DFT results

Li2O [P42/mnm] (-0.75% uniaxial strain along [100]) was studied in PBEsol, where its cell volume per atom equals 9 A^3/atom. When unstrained Li2O (Fm-3m) is measured, the volume is 8.23 Å³/atom (diffraction).
Within SevenNet-0 (machine-learned potential), In3SbSe2 [Immm, No. 71] (at p = 0.5 GPa) is found to have a cell volume per atom of 27 A^3/atom.
Within HISS, MoTiSi4C6 [Pmm2, No. 25] is found to have a cell volume per atom of 11 A^3/atom.
Within SG4, RuZr5 [Cmmm, No. 65] is found to have a cell volume per atom of 21 A^3/atom.
Zn2AuPtSr2Si4 [C222, No. 21] was studied in vdW-DF, where its cell volume per atom equals 20 A^3/atom.
Within SCAN+rVV10, NiAs-type ScTe [P63/mmc] is found to have a cell volume per atom of 25 A^3/atom.
Zn4MoTi [F-43m, No. 216] was studied in SevenNet-0 (machine-learned potential), where its cell volume per atom equals 14 A^3/atom.
Within r²SCAN+SOC, weberite-type La3TaO7 [Cmcm] (-1% uniaxial strain along [010]) is found to have a cell volume per atom of 15 A^3/atom.
TiSn [P63/mmc] was studied in rVV10, where its cell volume per atom equals 23 A^3/atom.
Within PET-MAD-S 1.6 (machine-learned potential), K2GeBr4 [C2/m, No. 12] is found to have a cell volume per atom of 32 A^3/atom.
Ca2MgN2 [C2/m] was studied in PBEsol, where its cell volume per atom equals 17 A^3/atom.
Within OFR2, In3PSb2 [I-4m2] is found to have a cell volume per atom of 31 A^3/atom.
1T-HfSe2 [P-3m1, No. 164] (-3.6% (0001) biaxial strain) was studied in rVV10, where its cell volume per atom equals 24 A^3/atom.
ScSbO4 [Cmmm] (-3% biaxial strain in the (010) plane) was studied in r2SCAN, where its cell volume per atom equals 11 A^3/atom.
Within r²SCAN+D3(BJ)-ATM+SOC, RhAcH6 [R-3m, No. 166] (-3% (0001) biaxial strain) is found to have a cell volume per atom of 10 A^3/atom.
SnPt10Ge [P-1, No. 2] was studied in r2SCAN, where its cell volume per atom equals 16 A^3/atom.